## rutile SnO2 (space group P42/mnm), +1% biaxial strain in the (001) plane
PET-MAD-S 1.6 (machine-learned potential) results
remark: without LO-TO splitting
highest-frequency Γ mode without LO–TO splitting: 742 cm⁻¹
measured: unstrained SnO2 (rutile, P42/mnm): highest zone-centre phonon = 779.2 cm⁻¹ (powder, Raman)